Simulation summary

compound	space group	method	remark	result	experiment
K3B6O10Cl	R3m	r2SCAN meta-GGA	-	ρ 2.42 g/cc; energy relative to competing phases -8 meV atom⁻¹; cohesion energy 6.03 eV/atom	density 2.428 g/cm³ (calculated from X-ray cell, X-ray diffraction)
PdTeSe	P-3m1	isotropic Eliashberg theory in PBEsol	-	Tc (isotropic Migdal–Eliashberg) 0.8 K	-
RbTlBr2	Fm-3m	r2SCAN+rVV10	-	cell volume per atom 32.2 Å³/atom	-
Pb3Sb2Se5Br2	P-3m1	HSE06+D3	-	formation energy -0.52 eV/atom	-
Li2NiNCl	P4/mmm	r2SCAN meta-GGA	-	formation energy -0.79 eV/atom	-
SrPbF6	R-3	DFT (PBEsol)	-	ρ 6.24 g/cc	-
Na3LuF6	Ia-3	r2SCAN meta-GGA	-	cell volume per atom 14.6 Å³/atom	-
MoNiZn	F-43m	r2SCAN meta-GGA	-	formation energy 0.19 eV/atom	-
Ca2HoSbO6	Pc	r2SCAN meta-GGA	4f levels left out	calculated electronic band gap 4.68 eV	-
H2O	Cmc21	r2SCAN meta-GGA	without LO-TO splitting	highest phonon wavenumber at q = 0 (without LO–TO splitting) 3424 cm^-1	H2O (I41/amd): highest zone-centre phonon 3477 cm⁻¹ (powder, 100 K, Raman scattering)
Sn2P2S6	R-3	r2SCAN+rVV10	-	VB1–VB2 splitting at the VBM 0.51 eV; smallest splitting between the lowest and next conduction bands near the conduction band minimum 0.67 eV; minimum splitting between the top two valence bands near the VBM 0.18 eV; hole effective mass averaged in the layer plane 0.71 m₀	-
SrSnSe2	P21/m	r2SCAN+rVV10	-	net magnetization 0.00 μ_B/atom	-